First-principles data

LDA gives Zr2CS MAX phase (P63/mmc) (+1.2% biaxial strain in the (11-20) plane) a calculated bandgap energy of 0.00 eV. Measurements on unstrained Zr2CS (211 MAX phase, hexagonal, P63/mmc) find a band gap of 0 eV (metallic, no gap).
PBE predicts that GaCuPCl (R3m) (under uniaxial strain of +1.5% in the [0001] direction) (remark: without LO-TO splitting) has a top zone-centre optical mode of 384 cm^-1.
WC predicts that manganese monotelluride (MnTe) (P6_3/mmc) has a ⟨vF⟩ of 3.433 10⁵ m/s and a maximum atom-resolved spin moment of 4.222 μB. When MnTe (P63/mmc) is measured, the ordered moment is 5 μB (NiAs type, for Mn).
PBEsol gives Al2InSc3N6 (P4mm) (remark: doubtful) a directionally averaged hole effective mass (harmonic mean) of 0.561 m_0.
PBEsol gives SnCr3P (P-42_1m) (remark: doubtful) a ΔEf of 0.12 eV/atom.
PBEsol gives NaAs2 (Fd-3m) an atomic volume of 21.2 A^3/atom.
PBE+U gives Gd2RuNi2B6 (Cmmm) a maximum atom-resolved spin moment of 6.870 μB.
PET-MAD-S 1.6 (machine-learned potential) gives rock salt scandium(III) nitride (Fm-3m) (under uniaxial strain of -1.2% in the [110] direction) an E_strain of 2.168 meV/atom and a stress along the uniaxial loading direction (positive for tension) of -5.083 GPa.
MACE-MPA-0 (machine-learned potential) gives ordered Cd0.5Zn0.5TiO3 (R3) ((0001) biaxial strain, ε = -0.5%) an E_strain of 0.630 meV/atom and a ⟨σ∥⟩ (tension positive) of -1.781 GPa.
PBE gives Al2RhLi (Fm-3m) a ΔEf of -0.70 eV/atom.
PBEsol gives titanium monosilicide (TiSi) (Fm-3m) a crystallographic density Dx of 3.947 g/cm^3, an average distance from each atom to its closest neighbor of 2.519 Å, a length of lattice vector a of 5.037 Å and a minimum Ti–neighbor distance d_min of 2.519 Å. Measurements on TiSi (Pnma) find a density of 4.21 g/cm³ (X-ray).
PBEsol gives dicobalt silicide (Co2Si) (P-62m) (at 5 gigapascals) an atomic volume of 10.6 A^3/atom. As measured, Co2Si (Pnma) at ambient pressure has a volume of 10.89 Å³/atom (diffraction).
PBE predicts that AlGa4InN6 (Cm) has a static dielectric constant of 11.1.
LDA predicts that ordered Si2.5Ge0.5C2 (P3m1) has a DOS within ~0.2 eV of EF of 0.135 states/eV per atom.
GFN1-xTB (tight binding) predicts that 2H-carborundum (+2.4% (10-10) biaxial strain, out-of-plane dimension fixed) has a conduction-band effective mass of 0.57 m_0. As measured, unstrained SiC (alpha, wurtzite, P63mc) has an electron mass of 0.6 m_e (300 K).
PBE predicts that Mg6As2BiSb (Ama2) has a crystallographic density Dx of 3.777 g/cm^3, an average distance from each atom to its closest neighbor of 2.733 Å, a length of lattice vector a of 9.148 Å, a lattice parameter b of 9.077 Å and a lattice constant c of 13.27 Å.